Simulation summary

With MEAM (force field), we obtain for AlN (F-43m, #216) (biaxially strained by +2% in the (111) plane, cell otherwise fixed) an energy relative to the unstrained cell of 13.26 meV/atom and a mean in-plane stress, positive in tension of 9.721 GPa.
Calculations on ZrHfSi2O8 (Imm2) with LDA yield an electron effective mass of 1.21 electron masses.
With HSE03, we obtain for Zr2TiS6 (C2/m, #12) a calculated smallest direct gap of 1.074 eV.
Calculations on In2PAs (P-4m2, #115) with PBE yield a lattice constant a of 4.294 Å, a lattice constant c of 6.076 Å, a density of 4.973 g/cm³ and a mean distance to the nearest neighbour of 2.615 Å.
Calculations on AlBNP (P3m1, #156) with PBE0 yield a calculated band gap of 2.8 eV.
With MACE-MPA-0+D3(BJ) (machine-learned potential), we obtain for In9Al2GaTe3Se9 (P31m, #157) (biaxially strained by +2% in the (0001) plane) an energy relative to the unstrained cell of 5.849 meV/atom and a mean in-plane stress, positive in tension of 1.486 GPa.
Calculations on Ti2CO2 (I-4m2, #119) with PBE yield a calculated band gap of 0.9 eV.
With PBE, we obtain for Sc2Ni2N3Br3 (P-6m2, #187) a magnetic moment of 0.2 μB per atom.
With MACE-MPA-0 (machine-learned potential), we obtain for SnGeO3 (Cm, #8) (remark: without LO-TO splitting) a highest zone-center phonon of 823 cm⁻¹.
Measurements on unstrained Sb (R-3m) find a volume of 30.14 Å³/atom (diffraction). Calculations on rhombohedral Sb (R-3m) (+2.25% biaxial strain in the (0001) plane) with WC yield a volume of 31 Å³ per atom.
With r2SCAN, we obtain for Sc5Al3N8 (R-3m) (at 8 GPa) a hole mass (harmonic mean over directions) of 0.446 m_e.
With MACE-MPA-0 (machine-learned potential), we obtain for Cd2Zn3SeTe4 (R3m, #160) (remark: without LO-TO splitting) a highest zone-center phonon of 181 cm⁻¹.
Calculations on GeWO5 (I4mm, #107) with r2SCAN yield a volume of 16 Å³ per atom.
In the lab, VMn2Al (Fm-3m) shows a saturation moment per atom of 0.485 μB (full Heusler, 5 K, magnetisation). Calculations on Heusler VMn2Al (Fm-3m, #225) with LDA yield a magnetic moment of 0.5 μB per atom.
With r2SCAN, we obtain for NaSbF4 (R-3m) (remark: doubtful) a hole mass (harmonic mean over directions) of 2.851 m_e.
Calculations on TiNbSi4 (F222) with LDA (VWN) yield a density of states within about 0.2 eV of the Fermi level of 0.253 states/eV per atom.
Calculations on LaLuO3 (P3m1) (-1.6% uniaxial strain along [0001]) with PBE (remark: without LO-TO splitting) yield a highest zone-center phonon of 518 cm⁻¹.
With r2SCAN, we obtain for Sc4Al3N7 (R-3m, #166) (biaxially strained by -4.5% in the (0001) plane, cell otherwise fixed) a hole mass (harmonic mean over directions) of 0.535 m_e, an energy relative to the unstrained cell of 86.23 meV/atom and a mean in-plane stress, positive in tension of -33.15 GPa.
Calculations on NiTeSe (P3m1) (+1% uniaxial strain along [0001]) with PBEsol yield a mean transverse strain of -0.197 %.
With PBEsol, we obtain for GaBAsSb (Immm, #71) a density of 6.342 g/cm³, a mean distance to the nearest neighbour of 2.517 Å, a lattice constant a of 5.035 Å, a lattice constant b of 5.331 Å, a lattice constant c of 5.408 Å and a mean distance from the B site to its 8 nearest neighbours of 2.888 Å.
With WC, we obtain for Nb6AlSb (Pm-3) (remark: doubtful: it includes the strain energy of another functional's geometry) a formation energy of -0.2 eV per atom.
Calculations on CaLaAuSi3 (Amm2, #38) (keeping the BaLaAuSi3 lattice) with r2SCAN yield a mean distance to the nearest neighbour of 2.724 Å and a mean distance from the Ca site to its 12 nearest neighbours of 3.390 Å.
With PBE, we obtain for rock-salt ZrAs a formation energy of -1.1 eV per atom.
With rev-vdW-DF2, we obtain for SnMoO5 (P21/m) (+0.8% biaxial strain in the (001) plane) an energy relative to the unstrained cell of 1.165 meV/atom and a mean in-plane stress, positive in tension of 2.049 GPa.
With PBEsol, we obtain for Zn2InAl3O8 (R-3m, #166) (shear strain of +2.4% between the [1-100] and [0001] directions) a mean distance to the nearest neighbour of 1.944 Å, a shortest distance from O to its first shell of neighbours of 1.914 Å and a longest distance from O to its first shell of neighbours of 2.137 Å.
With PET-OMat-S (machine-learned potential), we obtain for TiTa4NbC6 (P3m1, #156) a lowest optical phonon at the zone centre (negative if imaginary) of 71.62 cm⁻¹.
In the lab, GeTe (R3m) shows a shear modulus of 23.4 GPa (ultrasonic pulse-echo time of flight) and a Young's modulus of 50.9 GPa (resonant ultrasound spectroscopy at room temperature). With PBEsol, we obtain for α-GeTe a shear modulus (Hill average) of 34.43 GPa, a Young's modulus (Hill average) of 82.33 GPa, an elastic constant C11 of 108.4 GPa, an elastic constant C12 of 18.56 GPa and an elastic constant C13 of 26.46 GPa.
In experiments on unstrained NiF2 (P42/mnm), the density is 4.72 g/cm³ (pycnometry in benzene). In experiments on unstrained NiF2 (rutile, P42/mnm), a = 4.65, c = 3.083 Å. Calculations on rutile NiF2 (P42/mnm) (+1.6% biaxial strain in the (001) plane) with r2SCAN yield a lattice constant a of 4.719 Å, a lattice constant c of 3.020 Å, a density of 4.775 g/cm³, a mean distance to the nearest neighbour of 2.007 Å, a shortest distance from Ni to its first shell of neighbours of 2.007 Å and a strain normal to the (001) plane of -1.396 %.
Calculations on HfSnO4 (P-4m2, #115) with MACE-MPA-0 (machine-learned potential) (remark: without LO-TO splitting) yield a highest zone-center phonon of 669 cm⁻¹.
With PBE, we obtain for W2Mn3As4 (P63/mmc) a lattice constant a of 8.146 Å and a lattice constant c of 5.333 Å.
Calculations on a sheet of ZrAsBr with LDA yield a lattice constant a of 3.736 Å, a mean distance to the nearest neighbour of 2.655 Å, a height between the outermost atoms of 3.222 Å, a shortest distance from Zr to its first shell of neighbours of 2.568 Å and a longest distance from Zr to its first shell of neighbours of 2.827 Å.
Experiment gives unstrained MnFeCoNi (fcc, Fm-3m) a saturation moment per atom of 0.19 μB (as-cast, not at 0 K). Calculations on MnFeCoNi (P4mm) (on the lattice of MnFePdNi) with PBEsol yield a magnetic moment of 2.1 μB per atom.